DFT results

Gd5Re2C7 (Cmmm, no. 65) | PBE+U | volume: 14.8 Å^3/atom
K2TaVO6 (Fm-3m, no. 225) | r2SCAN | volume: 11.8 Å^3/atom
HfTaSi2 (Immm, no. 71) | PBE | volume: 16.7 Å^3/atom
HfMoV2O8 (P2, no. 3) | RPBE | volume: 12.7 Å^3/atom
Si2N2O (Cmc21), +1% biaxial strain in the (001) plane | PBE | volume: 12.4 Å^3/atom [expt.: unstrained Si2N2O (Cmc21): volume 11.76 Å³/atom (diffraction)]
Li4Ti3Cr5O16 (Cm) | PBE+U | volume: 10.3 Å^3/atom
Ga3NAs2 (P3m1, no. 156) | PET-OMAD-S (machine-learned potential) | volume: 18.7 Å^3/atom
ordered ZnS0.25Se0.5Te0.25 (P3m1, no. 156) | r2SCAN | volume: 23.3 Å^3/atom
YAl2 (Fd-3m) | rev-vdW-DF2 | volume: 20.3 Å^3/atom
Ga2NP (Cm), +1% uniaxial strain along [100] | PET-OMat-S (machine-learned potential) | volume: 16.0 Å^3/atom
HfV3O8 (Cmmm, no. 65) | PET-OMat-S (machine-learned potential) | volume: 10.9 Å^3/atom
SnSi2 (Imm2, no. 44) | GFN1-xTB (tight binding) | volume: 25.0 Å^3/atom